First-principles data

Compound & Theory & Average volume per atom [Å3/atom] & experiment \\
\hline
orthorhombic Cd$_{2}$SnO$_{4}$ & rVV10 & 13 & volume 12.51 Å³/atom (diffraction) \\